Calculated properties

[PBE+U] In1 Na1 O2 (space group R-3m, No. 166): volume per atom = 16 A^3/atom
[WC] wurtzite MgS (space group P63mc, No. 186): volume per atom = 23 A^3/atom [experiment: MgS (Fm-3m): volume 17.61 Å³/atom (diffraction)]
[PBE+SOC] sphalerite ZnSe: volume per atom = 24 A^3/atom [experiment: volume 22.76 Å³/atom (diffraction)]
[PET-OMat-S (machine-learned potential)] A15 V3Si (space group Pm-3n, No. 223), at a pressure of 6 GPa: volume per atom = 13 A^3/atom [experiment: V3Si (Pm-3n) at ambient pressure: volume 13.15 Å³/atom (diffraction)]